Calculated properties

formula	symmetry	system	functional	remark	total magnetic moment per atom [Bohr magnetons per atom]	lab value
MnLaSi	P4/nmm	FM ordering	GGA-PBEsol	-	0.60	MnLaSi (PbFCl type, P4/nmm): saturation moment per atom 0.08 μB
Co2K7RbO6	C2/m	-	PBE+U	-	0.38	-
CoIr	R-3m	+2.4% axial strain in the [0001] direction	GGA-PBEsol	-	0.00	-
CrV3O8	Cmmm	-	revPBE	-	0.42	-
NaCoP2O7	C2	-	PBE+U	-	0.00	-
Cu2Rh	I4/mmm	-	GGA-PBE	doubtful	0.08	-
MnGeO4	Cmmm	-1% biaxial strain in the (001) plane	PBEsol+U	-	0.00	-
VMoO5	P4/n	-1.2% biaxial strain in the (001) plane	HSE06	-	0.14	-
FeMnRb2F6	P4/mmm	-	PBE+U	-	0.00	-
Ni2SrC2	Fddd	-	GGA-PBE	-	0.00	-
AlAg2Co2As	P3m1	-	GGA-PBEsol	doubtful	0.00	-
FePtPdNi	Pmmm	+1% uniaxial strain along [001]	GGA-PBEsol	-	1.19	-
rutile MoO2	-	+3.6% axial strain in the [001] direction	GGA-PBEsol	-	0.66	-
Co	Fm-3m	-	r²SCAN	-	1.86	saturation moment per atom 1.7 μB (fcc, approximate value)
Ni5Co6Rh	P3m1	[0001] axis strained by +1.6%, remaining dimensions unchanged	GGA-PBE	-	1.19	-
Sn2Co2CuAg3	Amm2	-3% axial strain in the [100] direction	GGA-PBEsol	-	0.23	-
MnFe7B4	Cmm2	-	revPBE	-	1.06	-
MnIr	P4/mmm	-	GGA-PBEsol	doubtful	0.49	-
R-phase FeBiO3	-	+2% axial strain in the [0001] direction	HSE03	not the ground state	1.00	FeBiO3 (perovskite): saturation moment per atom 0.01 μB (in a saturating field, 5 K, weak ferromagnetism of canted antiferromagnet, epitaxial film, SQUID magnetometry)
Cr3Ba4O10	I4/mmm	-	PBE+U	-	0.35	-
NiFe	P2/m	-	GGA-PBE	-	1.64	NiFe (alloy, Fm-3m): saturation moment per atom 1.64 μB (magnetic induction)
NbRuO4	Cmmm	[100]–[010] shear strain: +2.25%	LDA	-	0.12	-
Zn2AgPt2Gd	Imm2	-2.4% biaxial strain parallel to (001)	GGA-PBE	-	1.19	-
TiMnLa2O6	Fm-3m	-	r²SCAN	-	0.49	-
GaNiAg2F7	Imma	-	r²SCAN	-	0.00	-
InCoNi	P63/mmc	-	revPBE	-	0.36	-
MnFePtNi9	P4mm	-2.4% biaxial strain in the (110) plane	r²SCAN	-	1.06	-
RuZrCa2O6	P4/mmm	-	GGA-PBEsol	not the ground state; doubtful	0.05	-
Cd3MnO4	P4/mmm	-	revPBE	-	0.00	-
VAsBr	-	2D sheet, isotropic in-plane strain of +3%	GGA-PBEsol	-	0.18	-
NbVCo3Cu3	P-4m2	-	GGA-PBEsol	-	0.17	-
Ni2Pd	Immm	-	GGA-PBE	-	0.60	-